Computed values

We ran DFT-r2SCAN on Nb5B6 (Cmmm) and found that its cell volume per atom is 10.8 Å3/atom.

We ran DFT-r2SCAN on Ir2NiCuAl6 (Amm2) (at 5 GPa) and found that its cell volume per atom is 13.2 Å3/atom.

When PuGe2 (P6/mmm) is calculated with DFT (LDA) (remark: not the ground state), the cell volume per atom is 19.5 Å3/atom. In experiments on PuGe2 (I41/amd), the volume is 19.36 Å³/atom (diffraction).

We ran MACE-MPA-0 (machine-learned potential) on SrIrIn (Pnma) and found that its cell volume per atom is 24.5 Å3/atom.

We ran DFT-PBEsol on IrPd8 (I4/mmm) and found that its cell volume per atom is 14.5 Å3/atom.

When Fe2Hf3Si4 (C2/m) is calculated with DFT-PBEsol, the cell volume per atom is 14.7 Å3/atom.

We ran DFT-PBEsol on Nb4WB6 (Cmmm) and found that its cell volume per atom is 10.5 Å3/atom.

We ran PET-OMAD-S (machine-learned potential) on LiCo2SbSe4 (I-42m) (-0.5% biaxial strain in the (001) plane) and found that its cell volume per atom is 21.7 Å3/atom.

When Rb2TlGaCl6 (P4/mmm) is calculated with rev-vdW-DF2, the cell volume per atom is 30.7 Å3/atom.

When Pd2Ni2GeTa (P4mm) is calculated with PET-OMat-S (machine-learned potential), the cell volume per atom is 14.7 Å3/atom.

When W3GaC2 (P6_3/mmc) is calculated with DFT-r2SCAN, the cell volume per atom is 12.4 Å3/atom.

When ordered Cd0.4Hg0.6Te0.1S0.3Se0.6 (Pm) is calculated with Stillinger-Weber (force field), the cell volume per atom is 27.6 Å3/atom.

We ran PET-OMAD-S (machine-learned potential) on Mg4ScSe5 (I4/mmm) and found that its cell volume per atom is 20.2 Å3/atom.

When CdPb2O2Cl2 (C2/m) is calculated with r2SCAN+rVV10, the cell volume per atom is 21.5 Å3/atom.

We ran DFT (LDA) on δ-WN (P-6m2) and found that its cell volume per atom is 9.9 Å3/atom. As measured, it has a volume of 10.23 Å³/atom (diffraction).

We ran MACE-MPA-0 (machine-learned potential) on antiperovskite Ca3SnO (Pm-3m) (-0.75% [111] uniaxial strain) and found that its cell volume per atom is 23.0 Å3/atom. Measurements on unstrained Ca3SnO (Pm-3m) find a volume of 22.59 Å³/atom (diffraction).

When V3Se (I-42m) (+4.5% [001] uniaxial strain) is calculated with DFT-PBEsol, the cell volume per atom is 13.5 Å3/atom.

We ran DFT-PBEsol on Sc5Sb (Cmmm) (at 2 GPa) and found that its cell volume per atom is 21.8 Å3/atom.

When ZrTiPt2Si2 (P-4m2) is calculated with rSCAN, the cell volume per atom is 17.9 Å3/atom.

We ran BEEF-vdW on VPt2SSe5 (P3m1) (remark: doubtful: it relaxed to a cell whose proportions differ from the given one's by over 8%) and found that its cell volume per atom is 22.5 Å3/atom.

We ran DFT-HSE06 on thortveitite-type Sc2Ge2O7 and found that its cell volume per atom is 12.5 Å3/atom.

When Ti3NiS6 (R-3) (-1.5% [1-100] uniaxial strain) is calculated with PET-OMAD-S (machine-learned potential), the cell volume per atom is 15.9 Å3/atom. In the lab, unstrained Ti3NiS6 (R-3) shows a volume of 16.95 Å³/atom (diffraction).

When S (I4/mmm) is calculated with DFT (LDA), the cell volume per atom is 20.4 Å3/atom. When S (Fddd) is measured, the volume is 25.52 Å³/atom (diffraction).

When RbZnCdBO3Cl2 (R3) (at 0.5 GPa) is calculated with DFT-r2SCAN, the cell volume per atom is 23.0 Å3/atom.

We ran DFT-r2SCAN on TaP (P-6m2) and found that its cell volume per atom is 15.8 Å3/atom.

We ran vdW-DF-cx on Na2ScBiSe2S2 (P2/m) ((001) plane strained biaxially by +1.5%) and found that its cell volume per atom is 23.8 Å3/atom.

We ran PET-MAD-S 1.6 (machine-learned potential) on TaNb2MoW12 (Fmmm) (at 12 GPa) and found that its cell volume per atom is 15.5 Å3/atom.

We ran rSCAN on Fe6GaGe (P4/mmm) and found that its cell volume per atom is 12.2 Å3/atom.

When LiS (P6_3/mmc) ((0001) plane strained biaxially by +1.5%) is calculated with DFT-PBEsol, the cell volume per atom is 16.3 Å3/atom.

We ran DFT-HSE06 on ordered CuInS1.5Te0.5 (C2) and found that its cell volume per atom is 23.6 Å3/atom.

When MnFe5Pd2 (I4/mmm) is calculated with DFT-PBEsol, the cell volume per atom is 12.6 Å3/atom.

We ran DFT-PBEsol on Ti3NbC2N2 (R3m) (-3% uniaxial strain along [11-20]) and found that its cell volume per atom is 9.8 Å3/atom.